- A-La2O3, H in an interstitial position, charge 0, spin 1/2, about D3d symmetry, nucleus: La with 7 O at 2.35 to 2.75 Å, 4.81 Å from the atom with the most spin, mean of 6 alike: DD-PBE0 on HSE06 geometries (remark: this charge is never the stable one; the isotropic part lacks core polarization) A_iso(¹³⁹La) 21.7 MHz, ¹³⁹La dipolar hyperfine term A_dip (A∥ = A_iso + 2A_dip) 3.42 MHz
- bare Mo(110) versus amorphous Si3N4 with 4.3 NH2 and 4.3 NH per nm², initial uptake of Mo(CO)6 after the inhibitor pyridine (100 Pa; a layer with a one-molecule gap in each cell wherever it stays), precursor at 10 Pa: transition-state theory on r²SCAN+rVV10 (no better than guessing on published processes) (remark: this method missed its lab check on sticking probabilities; first steps on ideal surfaces, not a film's selectivity; one patch of a glass that a learned potential made; the slab has a lower form; this approach missed its lab check on selectivity; uptake on Mo(110) is rough) log10 of the relative uptake rate on Mo(110) versus Si3N4 at 150 °C 11.7, log10 of the relative uptake rate on Mo(110) versus Si3N4 at 250 °C 9.7, log10 of the relative uptake rate on Mo(110) versus Si3N4 at 350 °C 8.0
- rutile-type CoF2: rev-vdW-DF2 (remark: open d shells are described poorly without a U; only collinear orders in a small cell were searched) total magnetic moment per formula unit 0.00 μB, highest magnetic moment on any atom 2.61 μB; vs experiment: ordered moment 2.57 μB (rutile, powder, for Co, neutron diffraction)
- CO2* → CO* + O* over Ru(0001) with a CO precoverage of 9.8 per nm², 1.02 nm² cell: r²SCAN+rVV10//rev-vdW-DF2 (remark: the same calculation in rev-vdW-DF2 missed its lab check on clean surfaces' barriers; the barrier may be too high, as the path starts above the reactants' lowest state; any barrier to entering the layer is left out) transition-state energy relative to the gas-phase reactant 0.16 eV
- reaction Al(Cp)* → Al* + (Cp)* on Al-terminated Al3Ti(110): rev-vdW-DF2 (remark: this method missed its lab check) transition-state energy relative to the adsorbed reactant 0.79 eV, transition-state energy relative to the gas-phase reactant -1.15 eV
- the reaction COOH* → CO2* + H* on Si-terminated CoSi2(111): rev-vdW-DF2 (remark: this method missed its lab check) transition-state energy relative to the adsorbed reactant 1.02 eV
- reaction Ti(N(CH3)2)Cl* → TiCl* + N(CH3)2* on Al-terminated γ-TiAl(110): rev-vdW-DF2 (remark: this method puts whole depositions too far uphill) energy change of the surface reaction, each species adsorbed on its own 0.67 eV
- F2/(2×2)-O/Ir(111) with a quarter monolayer of fcc-site O, coverage 0.98 per nm², reacted: split into 2 × F (on Ir), 1 F-F bond opened: vdW-DF2 closest bonding distance of adsorbate F to surface Ir 2.00 Å
- Si segregated at the Σ9 (221)[1-10] symmetric tilt grain boundary in fcc Rh, substituting for Rh 2.4 Å from the boundary plane, one solute atom per 0.87 nm²: r2SCAN (remark: this method missed its lab check) energy of the segregated solute minus that of the solute on a substitutional site in bulk Rh -0.01 eV
- amorphous ternary oxide containing indium and gallium in a mole ratio of 3 to 1, Ga atom (bonded to 4 O; 3.39 Å from the defect) at an O vacancy (charge +2; the missing O was bonded to 2 In and 1 Ga; nearest metals In at 2.4 Å, In at 2.5 Å, Ga at 3.0 Å, In at 3.2 Å and Ga at 3.4 Å): HSE06 on r²SCAN geometries (remark: such values missed their lab check; a learned potential made the glass) ⁷¹Ga NMR quadrupolar coupling parameter C_Q -16.0 MHz
- excess Mo atom in non-crystalline Zr2Al2O7, charge 0, mean over cells: r2SCAN (remark: a learned potential made the glass) Bader charge of Mo at the migration saddle point 0.79 e, N↑ − N↓ at the saddle point of migration 0 μB, first-neighbor distance of Mo at the saddle point for migration 1.94 Å, strain energy of the glass at the transition state of migration 4.30 eV
- vacancy of W in free-standing monolayer WSSe (Janus 2H): dielectric-dependent range-separated hybrid r²SCAN equilibrium charge state at midgap 0.00 e, highest stable charge state 1 e, most negative stable charge state -2 e